Computed values

AlAsSSe3 (space group P1), +1.6% strain along [010], no Poisson relaxation
functional: OFR2
ΔE vs. the undeformed cell: 0.503 meV atom⁻¹
axial stress under uniaxial loading (tensile positive): 0.507 GPa

Mn2CrIr2CuGa2 (space group P-4m2)
functional: PBEsol
remark: doubtful
ΔE_f: -0.2 eV atom⁻¹

NbSbTi (space group P4/nmm)
functional: vdW-DF-cx
polycrystalline shear wave velocity: 3.213 km s⁻¹
Debye temperature Θ_D from the average sound velocity: 402.2 K

AuCa2IO2 (space group R-3m), -0.75% biaxial strain parallel to (10-10)
functional: PET-MAD-S 1.6+D3(BJ) (machine-learned potential)
V/N: 21 Å^3/atom

FeIrN4 (space group P21212)
functional: vdW-DF2
D(E) averaged from about 0.4 eV below to about 0.4 eV above E_F: 0.456 states/eV per atom

NO2YZr (space group I212121), 4 GPa
functional: HSE06
calculated E_g^dir: 4.059 eV
hole effective mass m_h* harmonically averaged over directions: 1.002 mₑ

MoSe2 (space group C2/m)
functional: r²SCAN+rVV10
bulk elastic modulus: 46 GPa
measured: MoSe2 (2H, P63/mmc): bulk modulus 45.7 GPa (high-pressure X-ray diffraction)

CV (space group Cmcm)
functional: PBEsol
density ρ: 6.389 g/cm^3
mean distance to the closest neighbouring atom: 1.984 Å
unit-cell parameter a: 2.973 Å
b-axis lattice constant: 7.549 Å
c-axis lattice parameter: 2.917 Å
C-site bond length averaged over the 2 nearest neighbours: 1.825 Å
measured: CV (Fm-3m): density 5.77 g/cm³ (specific gravity)

Pd3C (space group R-3c), on the lattice of Ni3C
functional: r2SCAN
D(E) averaged from about 0.2 eV below to about 0.2 eV above E_F: 0.361 states/eV per atom

FeMnNbSc (space group P42/mmc), +3% biaxial strain parallel to (001)
functional: PBEsol+DMFT
calculated electronic band gap: 0.0 eV

CsCrSe2 (space group R-3m)
functional: LDA (VWN)
magnetic moment per atom: 0.8 μB/atom

F2NpO2 (space group R-3m)
functional: r²SCAN+D3(BJ)
remark: doubtful; without LO-TO splitting
highest-frequency Γ mode without LO–TO splitting: 984 cm^-1